Computed values

| Formula | Space group | Case | Theory | Remark | V/N [A^3/atom] | experimental value |
|---|---|---|---|---|---|---|
| MgCd2STe2 | C2 | - | LDA | doubtful | 27 | - |
| LiAg$_2$Si | Fm-3m | - | r2SCAN-L | - | 15 | - |
| Cl (chlorine) | R-3m | - | HSE06+D3 | - | 34 | Cl (Cmce): volume 28.86 Å³/atom (113 K, diffraction) |
| Ga$_3$AlP$_2$Sb$_2$ | Cmm2 | +1.5% strain applied along the [001] axis | HSE06 | - | 25 | - |
| zinc-blende MgSe | F-43m | - | PET-OMat-S (machine-learned potential) | - | 27 | - |
| Sr$_3$PbSe$_4$ | P4/mmm | - | LDA | - | 29 | - |
| SrCa$_2$In$_2$As$_4$ | C2/m | - | r2SCAN+D3(BJ) | - | 28 | - |
| BSi$_2$As | I-42d | (001) plane strained biaxially by +0.75% | r2SCAN+D3(BJ) | - | 16 | - |